Calculated properties

According to PBEsol, Zr2Zn (space group I4/mmm) has a ΔEf of -0.18 eV per atom.
According to PET-MAD-S 1.6 (machine-learned potential), 9R-barium ruthenate has a lowest q = 0 optical phonon frequency ν_opt (minus sign if imaginary) of 51.85 1/cm.
According to BEEF-vdW, Sr2SnGaSi (space group Pm) has a cell volume per atom of 28.6 Å³ per atom.
According to HSE06, Al2In2PAsSb2 (space group Cm) (uniaxially strained by -1% along [100]) has a cell volume per atom of 27.8 Å³ per atom.
According to TASK, SrBi2S4 (space group Cmcm) has a calculated band-gap energy of 1.88 eV.
According to BEEF-vdW, NbWTi2Si4 (space group Pmm2) (remark: doubtful: it includes the strain energy of another functional's geometry) has a ΔEf of -0.31 eV per atom.
According to r²SCAN+D3(BJ), Ca4AsTe2Cl (space group I4/mmm) has a cell volume per atom of 29.4 Å³ per atom.
According to r2SCAN, beta-erbium dihydride (space group Fm-3m) (+2% (110) biaxial strain, out-of-plane dimension fixed) has a density of states N(E) averaged over approximately EF ± 0.2 eV of 0.834 states/eV per atom, a Fermi velocity averaged over the Fermi surface of 1.686 10⁵ m/s, a spin polarisation of the electronic states near the Fermi level of -73.33 %, a maximum spin magnetic moment on a single atom of 2.771 Bohr magnetons, an elastic strain energy of -193.0 meV per atom and a mean biaxial stress (tension positive) of 4.290 GPa. When unstrained ErH2 (Fm-3m) is measured, the ordered moment is 2.75 μB (powder, for Er, 166Er Mössbauer hyperfine field).